First-principles data

- ordered Sc0.5In0.5N (space group P4/mmm), under uniaxial strain of +1% in the [001] direction: r2SCAN atomic volume 12.2 Å³/atom
- SnPbO2 (space group Cm): rev-vdW-DF2 atomic volume 18.6 Å³/atom
- PtNi3Pb2Si2 (space group Pm): PBE atomic volume 16.6 Å³/atom
- Fe2GeS4 (space group Fd-3m), (001) plane strained biaxially by -1.6%: PET-OMat-S (machine-learned potential) atomic volume 16.2 Å³/atom
- SiO2 (space group Ima2), +2% biaxial strain in the (001) plane: WC atomic volume 18.1 Å³/atom [observed: unstrained SiO2 (P3221): volume 12.55 Å³/atom (diffraction)]
- LuN (space group Fm-3m): PBE+D3 atomic volume 13.2 Å³/atom [observed: volume 13.53 Å³/atom (diffraction)]
- CoNiSi4 (space group P4/mmm): revPBE atomic volume 13.2 Å³/atom
- Ga2SbAs (space group P3m1): PBE atomic volume 26.9 Å³/atom
- MoSSe (space group P-3m1): GFN1-xTB (tight binding) (remark: doubtful: it relaxed to a cell whose proportions differ from the given one's by over 8%) atomic volume 19.0 Å³/atom
- Li4MnSb2 (space group I4/mcm): PBE atomic volume 19.9 Å³/atom
- K2AgF4 (space group I4/mmm), (110) plane strained biaxially by -1.5%: r2SCAN atomic volume 17.3 Å³/atom [observed: unstrained K2AgF4 (Cmce): volume 17.95 Å³/atom (200 K, diffraction)]
- PbNdZnTaO6 (space group F-43m), at 5 GPa: PBE atomic volume 12.7 Å³/atom
- GaAlB2N4 (space group P-6m2), at 4 GPa: PBE+D3(BJ) atomic volume 10.3 Å³/atom
- MnFePt (space group P3m1): PBE (remark: not the ground state) atomic volume 14.2 Å³/atom
- NaLiFe2F6 (space group Amm2), under uniaxial strain of +2% in the [001] direction: PBEsol atomic volume 10.7 Å³/atom
- Ba3Ti2SnO9 (space group Cmmm), under uniaxial strain of -2.4% in the [100] direction: SevenNet-0 (machine-learned potential) atomic volume 13.5 Å³/atom
- Nb2O5 (space group I4/mmm): SevenNet-0 (machine-learned potential) atomic volume 19.7 Å³/atom [observed: Nb2O5 (C2/c): volume 11.91 Å³/atom (diffraction)]
- Al2PAs (space group R3m), -1% biaxial strain in the (0001) plane: rSCAN atomic volume 21.3 Å³/atom
- NbWS3Se (space group P3m1): GFN1-xTB (tight binding) atomic volume 17.0 Å³/atom
- KCu4Se3 (space group P4/mmm): PBEsol atomic volume 18.8 Å³/atom
- SnSiGe2 (space group R3m), +2.4% uniaxial strain along [0001]: PET-MAD-S 1.6 (machine-learned potential) atomic volume 25.4 Å³/atom
- WReS3Se (space group P3m1): PBE+D3(BJ) atomic volume 18.0 Å³/atom
- LaGdW2N6 (space group Amm2): PBE+U atomic volume 13.3 Å³/atom
- Ga2AlN3 (space group C2/m): PET-OMat-S (machine-learned potential) atomic volume 9.3 Å³/atom
- 2H-Si0.5Ge0.5: GFN1-xTB (tight binding) atomic volume 23.2 Å³/atom
- MoSTe (space group R3m): r2SCAN+rVV10 atomic volume 21.4 Å³/atom
- CuMnVF6 (space group P42nm): PBEsol atomic volume 12.2 Å³/atom
- Co3Ni2Si10 (space group R-3m): r2SCAN atomic volume 12.6 Å³/atom
- ordered Mg0.5Zn0.5 (space group P63/mmc), under uniaxial strain of +1.2% in the [0001] direction: MACE-MPA-0 (machine-learned potential) atomic volume 18.2 Å³/atom
- Mn3Ni3Sn2 (space group Pm), under uniaxial strain of +1.2% in the [100] direction: PBE atomic volume 14.3 Å³/atom
- Ca3BiPAs2 (space group P-6m2): PBEsol atomic volume 35.0 Å³/atom
- MgIn2N2F2 (space group F-43m): PBE atomic volume 15.2 Å³/atom